Calculations on NbRhSn [F-43m] with GW (G0W0@r2SCAN) yield a theoretical smallest direct gap of 1.527 eV.
With r²SCAN, we obtain for the hafnium tungsten niobium carbide HfWNbC3 [I4mm] a resistivity times mean free path, ρλ (along c) of 12.77 10⁻¹⁶ Ω m².
With r²SCAN, we obtain for intermetallic Hf2Co [I4/mcm] (remark: doubtful) a lattice constant a of 6.221 Å.
Calculations on intermetallic Ca2AuGa [Fm-3m] with SCAN yield a volume of 23 Å³ per atom.
With HSE, we obtain for Ti6RhNi [Pm-3] a volume of 15 Å³ per atom.
Calculations on tetragonal SiS2 [I-42d] (-0.8% biaxial strain in the (100) plane) with PBEsol+D3(BJ) yield a theoretical smallest direct gap of 3.135 eV.
When unstrained BN (cubic, F-43m) is measured, the refractive index is 2.12. Calculations on BN [F-43m] (uniaxial strain ∥ [001]: +1.2%) with HSE06+BSE yield a refractive index at 589 nm with excitons of 2.256.
Calculations on half-Heusler TiPdGe with GGA-PBEsol yield a hole mass (harmonic mean over directions) of 0.835 m_e, a shear modulus (Hill average) of 55.03 GPa, a Young's modulus (Hill average) of 147.1 GPa, an elastic constant C11 of 193.9 GPa and an elastic constant C12 of 127.8 GPa.
Calculations on intermetallic RuRh3Al4 [P4/mmm] with GGA-PBEsol yield a phonon-limited resistivity at 300 K of 5 μΩ cm.
With GGA-PBEsol, we obtain for CaZn2In [P4/mmm] a density of states within about 0.2 eV of the Fermi level of 0.514 states/eV per atom, a shear modulus (Hill average) of 27.43 GPa, a Young's modulus (Hill average) of 69.23 GPa, an elastic constant C11 of 78.18 GPa, an elastic constant C12 of 27.64 GPa and an elastic constant C13 of 37.84 GPa.
Experiment gives unstrained ZnGeN2 (Pna21) a volume of 11.40 Å³/atom (diffraction). Calculations on ZnGeN2 [I-42d] (+1% biaxial strain in the (001) plane) with r²SCAN yield a volume of 11 Å³ per atom.
Calculations on Zr2MoPt [Fm-3m] with LAK yield a formation energy of -0.6 eV per atom.
With HSE, we obtain for D022 VNi3 [I4/mmm] (+1.5% (001) biaxial strain, out-of-plane dimension fixed) a lowest optical phonon at the zone centre (negative if imaginary) of 179.8 cm⁻¹.
With PET-OMAD-S (machine-learned potential), we obtain for the sodium lanthanum ruthenium hydride NaLaRuH6 [F-43m] a bulk modulus of 55 GPa.
Calculations on BaSrCa2P2O [I4mm] with GGA-PBEsol yield a volume of 24 Å³ per atom.
With SevenNet-l3i5 (machine-learned potential), we obtain for Rb3Br2Cl [Cmcm] a shear modulus (Hill average) of 6.56 GPa, a Young's modulus (Hill average) of 16.73 GPa, a Poisson's ratio (Hill average) of 0.275, a longitudinal speed of sound in a polycrystal of 2.666 km/s, a transverse speed of sound in a polycrystal of 1.485 km/s and an elastic Debye temperature of 141.6 K.